| Crystal | Symmetry | System | Method | Remark | Result | measured |
|---|---|---|---|---|---|---|
| ZnInSn intermetallic | F-43m | (110) surface plane, 9.3 Å film | r2SCAN | - | work function Φ 4.2 eV | - |
| lithium barium arsenide (Li₂BaAs₂) | I4/mmm | (100) surface plane, 9.0 Å film | HSE06 | - | electron affinity (EA) 2.3 eV | - |
| yttrium molybdenum nitride (YMoN₃) | Pmc2₁ | (010) surface plane, 11.8 Å film | HSE12s | - | theoretical minimum direct band gap 2.410 eV | - |
| Ag₂CaTeSe₄ (110) surface | Imma | 8.5 Å film | HSE06 | doubtful: it includes the strain energy of another functional's geometry | surface energy per unit area 0.2 J/m^2 | - |
| Co₂NiAl₃ intermetallic | P3m1 | (11-20) surface plane, 5.4 Å film | PBEsol | - | net magnetization 0.5 Bohr magnetons per atom | - |
| In6TaVO8 | Pmm2 | - | MS1 | - | hole conductivity effective mass (directional harmonic mean) 0.492 m_e | - |
| SrNi4SbAs2 | P4/mmm | - | r2SCAN+rVV10 | - | density of states within about 0.4 eV of the Fermi energy 0.733 states/eV per atom | - |
| hafnium zinc carbide (Hf₂ZnC) | R-3m | (11-20) surface plane, 9.7 Å film | r2SCAN+D3(BJ) | - | surface energy per unit area 2.7 J/m^2 | - |
| BaMg₆Zn₄ intermetallic | P-6m2 | Mg_{Zn}× center (8-fold site), 33-atom cell | PBEsol | - | density of states within about 0.4 eV of the Fermi energy 0.417 states/eV per atom | - |
| TlGaSe2 | I4/mcm | (100) surface, 4.0 Å film | LDA | doubtful: it includes the strain energy of another functional's geometry | surface energy per unit area 0.3 J/m^2 | - |
| palladium selenide (PdSe₂) | Pbca | Ru_{Pd} center, 1 in 8 | PBEsol | - | ΔE_sub -0.4 eV | - |
| Mn₃Co₂ intermetallic | - | thin film exposing the (001) face, about 9 Å thick ({11-21} on the underlying hexagonal axes), with Ni for the outermost Co | PBEsol | doubtful | density of states within about 0.2 eV of the Fermi energy 1.280 states/eV per atom; spin polarization P close to the Fermi level -4.99 %; maximum spin magnetic moment on a single atom 3.328 μB | - |
| NbMo₂ intermetallic | I4/mmm | - | r2SCAN+SOC | - | cell volume per atom 16 A^3/atom | - |
| hafnium germanide (Hf₂Ge) | I4/mcm | - | r2SCAN | - | a-axis length 6.590 angstrom; unit cell dimension c 5.277 angstrom; crystal density 12.45 g/cm3; avg. NN distance r_NN 2.759 angstrom; mean bond length at the Ge site for 10-fold coordination 2.783 angstrom | a = 6.595 Å (polycrystal, powder X-ray diffraction) |
| GaIn₂Se₂S | P3m1 | Vac_{In}× center (next to 1 Ga and 3 S), 36-atom cell | rVV10 | doubtful: the moment doesn't fit the electron count, so bands are partly filled on this k-mesh | cell spin magnetic moment 0.625 μB; maximum spin magnetic moment on a single atom 0.053 μB | - |
| GaHf₄GeC₂ | P-6m2 | Y_{Hf} center (site 2 of 2), 1 in 16 | r2SCAN | - | a-axis length 3.312 angstrom; unit cell dimension c 13.69 angstrom; average distance from the impurity site to the 3 nearest atoms 2.476 angstrom; relative variation of the volume per atom 1.529 % | - |
| IrPTe (100) surface | Pmn2₁ | 9.6 Å film | PET-MAD-S 1.6+D3(BJ) (machine-learned potential) | - | surface energy per unit area 1.7 J/m^2 | - |
| titanium tungsten nitride (TiWN₂) | P3m1 | Ti_{W}× center (site 1 of 2), 32-atom cell, from the pure elements | PBEsol | - | defect formation energy -2.2 eV | - |
| hafnium iridium gallium germanide (Hf₃Ir₃GaGe₂) | P-62m | (10-10) surface plane, 11.3 Å film | r2SCAN | - | surface energy per unit area 2.6 J/m^2 | - |
| Y3Co2 | P-3m1 | (10-10) surface, 11.9 Å film | HSE06 | doubtful: it includes the strain energy of another functional's geometry | surface energy per unit area 1.5 J/m^2 | - |
| cesium iron gallium fluoride (CsFeGaF₆) | P312 | (11-20) surface plane, 8.1 Å film | LDA | doubtful: it includes the strain energy of another functional's geometry | surface energy per unit area 0.6 J/m^2 | - |
| KRbSnI6 | Pc | - | PBEsol | - | CBM effective mass 0.59 m_e | - |
| ZrIr intermetallic | P2₁/m | - | PBEsol | - | density of states within about 0.4 eV of the Fermi energy 0.452 states/eV per atom | - |
| MoKPO₅Cl (100) surface | P4/nmm | 12.9 Å film | r2SCAN | - | ionization potential (IP) 5.8 eV | - |
| Ca₂Au₄Zn₃Sn intermetallic | P-4m2 | Ca_{Zn}× center (5-fold site), 30-atom cell | r2SCAN | - | average outward displacement of the defect's nearest neighbors 0.309 angstrom; maximum displacement of a host atom from its unrelaxed position 0.432 angstrom | - |
| Ti4SnC2Se | P-6m2 | - | LDA | doubtful: it includes the strain energy of another functional's geometry | E_f -1.0 eV per atom | - |
| Sc₂AsTe (11-20) surface | P6₃/mmc | 7.8 Å film | r2SCAN | - | surface energy per unit area 1.1 J/m^2 | - |
| Ca2Ti2SnO8 | C2/m | (110) surface, 10.5 Å film | PBEsol | - | electron affinity (EA) 3.2 eV | - |
| juangodoyite CuNa₂C₂O₆ | - | Hg_{Na} center, 1 in 8 | r2SCAN | - | cell spin magnetic moment 3 μB; maximum spin magnetic moment on a single atom 0.632 μB | - |
| SrPd2P4 | I4/mmm | (100) surface, 6.9 Å film | PBEsol | - | surface energy per unit area 0.7 J/m^2 | - |
| tantalum telluride (Ta₃Te₄) | P6₃/m | (0001) surface plane, 7.1 Å film | r2SCAN | - | avg. NN distance r_NN 2.724 angstrom; z_max − z_min of the slab's atomic positions 6.355 angstrom; smallest interatomic separation 2.648 angstrom | - |
| Ti3Ir2Zn3 | P-62m | neutral Zn interstitial, 24-atom cell | HSE06 | - | density of states within about 0.4 eV of the Fermi energy 0.420 states/eV per atom | - |